DFT (r2SCAN) gives KO₃Br [R3m, no. 160] a cell length a of 5.952 Å, a density ρ of 3.305 g cm⁻³ and an average distance from each atom to its closest neighbor of 1.914 Å. Measurements on KO3Br (R3m) find a = 6.014, c = 8.156 Å and a density of 3.32 g/cm³ (rhombohedral, single crystal).
DFT (PBEsol) gives hcp osmium (under biaxial strain of -0.8% in the (0001) plane) a cell length a of 2.706 Å, a lattice parameter c of 4.325 Å, a density ρ of 23.03 g cm⁻³, an average distance from each atom to its closest neighbor of 2.668 Å, a distance from osmium to the closest atom in its first coordination shell of 2.668 Å and a longest Os–X distance (X = first-shell neighbor) of 2.706 Å. In experiments on unstrained Os (hcp, P63/mmc), a = 2.72 Å (298 K). In experiments on unstrained Os (hexagonal, P63/mmc), the density is 22.58 g/cm³ (293 K).
r²SCAN+D3(BJ) gives B₂NP [Cm, no. 8] a cell length a of 5.739 Å, a lattice parameter b of 2.758 Å, a lattice parameter c of 4.951 Å, a density ρ of 2.882 g cm⁻³, an average distance from each atom to its closest neighbor of 1.612 Å and a β (conventional cell) of 101.7 °.
DFT (PBEsol) gives L12 scandium trialuminide (pressurized to 10 GPa) a cell length a of 3.950 Å, a density ρ of 3.391 g cm⁻³, an average distance from each atom to its closest neighbor of 2.793 Å, a distance from scandium to the closest atom in its first coordination shell of 2.793 Å, a longest Sc–X distance (X = first-shell neighbor) of 2.793 Å and a volumetric strain of -8.678 %. Experiment gives ScAl3 (L12 ordered cubic, Pm-3m) at ambient pressure a = 4.103 Å (300 K). Experiment gives ScAl3 (Pm-3m) at ambient pressure a density of 3.032 g/cm³ (X-ray density).
DFT (PBEsol) gives rutile stannic oxide (under biaxial strain of -2.4% in the (001) plane) a cell length a of 4.661 Å, a lattice parameter c of 3.282 Å, a density ρ of 7.022 g cm⁻³, an average distance from each atom to its closest neighbor of 2.024 Å, a distance from oxygen to the closest atom in its first coordination shell of 2.024 Å and a longest O–X distance (X = first-shell neighbor) of 2.076 Å. In experiments on unstrained SnO2 (P42/mnm), the density is 6.95 g/cm³ (298 K). In experiments on unstrained SnO2 (tetragonal, P42/mnm), a = 4.738, c = 3.187 Å.
DFT (PBEsol) gives indium metal (In) [I4/mmm, no. 139] (pressurized to 1.5 GPa) (remark: doubtful: the cell's symmetry or starting geometry may have kept it from a lower structure) a cell length a of 3.325 Å, a lattice parameter c of 4.485 Å, an average distance from each atom to its closest neighbor of 3.249 Å, a distance from indium to the closest atom in its first coordination shell of 3.249 Å and a longest In–X distance (X = first-shell neighbor) of 3.325 Å. Measurements on In (In type, tI2, I4/mmm) at ambient pressure find a = 3.253, c = 4.947 Å (298 K).
DFT (PBEsol) gives aluminium nitride (AlN) (under biaxial strain of -1.5% in the (0001) plane) a cell length a of 3.067 Å, a lattice parameter c of 5.027 Å, a density ρ of 3.324 g cm⁻³, an average distance from each atom to its closest neighbor of 1.875 Å, a distance from aluminum to the closest atom in its first coordination shell of 1.875 Å and a longest Al–X distance (X = first-shell neighbor) of 1.898 Å. In experiments on unstrained AlN (P63mc), a = 3.112, c = 4.982 Å (300 K) and the density is 3.23 g/cm³ (298 K).
DFT (PBEsol) gives Al₂NP [R-3m, no. 166] a cell length a of 3.137 Å, a lattice parameter c of 16.61 Å, a density ρ of 3.481 g cm⁻³ and an average distance from each atom to its closest neighbor of 2.218 Å.